Calculated properties

ordered Sn₀.₅Ge₀.₅O [P4mm], under biaxial strain of -1.5% in the (001) plane / hybrid DFT (HSE06) / computed minimum direct band gap: 2.763 eV
AlSiTe₃ [C2/m], under biaxial strain of +1.5% in the (001) plane / evGW@r2SCAN / computed minimum direct band gap: 2.065 eV
GaAl₂N₃ [Immm], (010) plane strained biaxially by +1.5%, remaining dimensions unchanged / DFT (r2SCAN) / computed minimum direct band gap: 3.262 eV; vs experimental value: GaAl2N3 (alloy, P63mc): band gap 4.87 eV (film, optical transmittance and reflectance)
2H-CuAlO₂ [P6₃/mmc], under biaxial strain of -1.2% in the (112̄0) plane / r2SCAN+D3(BJ)-ATM / computed minimum direct band gap: 2.784 eV
Mg₂Zn₃Se₄Te [R3m], uniaxial strain ε = -1.2% along [11̄00] / hybrid DFT (HSE06) / computed minimum direct band gap: 1.471 eV / energy relative to the unstrained structure: 0.714 meV per atom / uniaxial tensile stress (negative in compression): -0.738 GPa
ordered Cd₀.₇₅Zn₀.₂₅Se [I4̄2m] / hybrid DFT (HSE06) / computed minimum direct band gap: 1.630 eV
In₆WO₁₂ [R3̄], [0001] axis strained by -3.6%, remaining dimensions unchanged / DFT-LDA / computed minimum direct band gap: 2.323 eV
SeOF2 [P1] / B3LYP / computed minimum direct band gap: 5.497 eV
La₂S₃ [C2/c] / DFT (r2SCAN) / computed minimum direct band gap: 2.485 eV; vs experimental value: La2S3 (γ, Th3P4-defect structure, I-43d): optical gap 2.9 eV
alpha-PbO2-type SnO₂, under biaxial strain of +1.6% in the (001) plane / HSE12 / computed minimum direct band gap: 3.460 eV; vs experimental value: SnO2 (Pbcn): band gap 3.74 eV (film, optical transmission)
MgGeO₃ [R32], keeping the MgSiO₃ lattice / B3PW91 / computed minimum direct band gap: 6.417 eV; vs experimental value: unstrained MgGeO3 (Pbca): optical gap 5.68 eV (polycrystal, 295 K, diffuse reflectance)
PbSiO4 [P-421m] / GW (G0W0@HSE06) / computed minimum direct band gap: 1.779 eV
NaYOsH₆ [F4̄3m], under 4 GPa pressure / DD-RSH-CAM / computed minimum direct band gap: 5.142 eV
In₂GaN₃ [P3̄m1], under 20 GPa pressure / DD-r2SCANH / computed minimum direct band gap: 2.612 eV
NaRhO₂ [R3m] / DFT (r2SCAN) / computed minimum direct band gap: 1.709 eV; vs experimental value: NaRhO2 (R-3m): band gap 1.8 eV (298 K, UV-vis diffuse reflectance)
MgSe2 [I4/mcm] / hybrid DFT (HSE06) / computed minimum direct band gap: 1.008 eV
wurtzite AlN [P63mc], +2.25% shear strain between [0001] and [1-100] / r2SCAN+rVV10 / computed minimum direct band gap: 4.895 eV; vs experimental value: unstrained AlN (wurtzite, P63mc): band gap 6.2 eV (300 K, direct)
BaLa₂SnO₆ [R3] / r2SCAN+D3(BJ) / computed minimum direct band gap: 4.065 eV
Mg2HgZn3Se6 [P3m1], on the lattice of Mg2HgZn3S6 / hybrid DFT (HSE06) / computed minimum direct band gap: 1.844 eV
C2N2 [Pbca], at 4 GPa / r2SCAN+D3(BJ) / computed minimum direct band gap: 4.062 eV
Mg₂KInS₄ [I4̄2m], keeping the Mg₂AgInS₄ lattice / hybrid DFT (HSE06) / computed minimum direct band gap: 3.892 eV
Ba₂CdGa₂O₆ [C2/m] / HISS / computed minimum direct band gap: 4.151 eV
Al2AsSb [R3m], +3% uniaxial strain along [0001] / DFT (r2SCAN) / computed minimum direct band gap: 0.789 eV
InGa₃NP₂As [Pmm2] / hybrid DFT (HSE06) / computed minimum direct band gap: 0.682 eV
Cs₂Pd₂PtSe₄ [Fmmm], under biaxial strain of -0.75% in the (010) plane / PBE0 / computed minimum direct band gap: 2.746 eV
BaSiO3 [R-3m] / HSE12+SOC / computed minimum direct band gap: 6.163 eV
GaBP₂ [P3m1] / MN15-L / computed minimum direct band gap: 1.069 eV
CdZn5S4Se2 [P3m1], at 2 GPa / hybrid DFT (HSE06) / computed minimum direct band gap: 2.592 eV
K₄HClBr₂ [P2/m] / DFT (PBEsol) / computed minimum direct band gap: 3.959 eV
NbSe₂H [R3m] / vdW-DF / computed minimum direct band gap: 2.188 eV
PbSn₂ZnS₄ [Cm], under biaxial strain of +3% in the (100) plane / HSEsol / computed minimum direct band gap: 1.552 eV / energy relative to the unstrained structure: 7.112 meV per atom / direction-averaged in-plane stress σip (positive for tension): 1.493 GPa
zinc-blende CdS, (111) plane strained biaxially by +3%, remaining dimensions unchanged / DD-PBE0 / computed minimum direct band gap: 1.838 eV; vs experimental value: unstrained CdS (sphalerite, F-43m): band gap 2.4 eV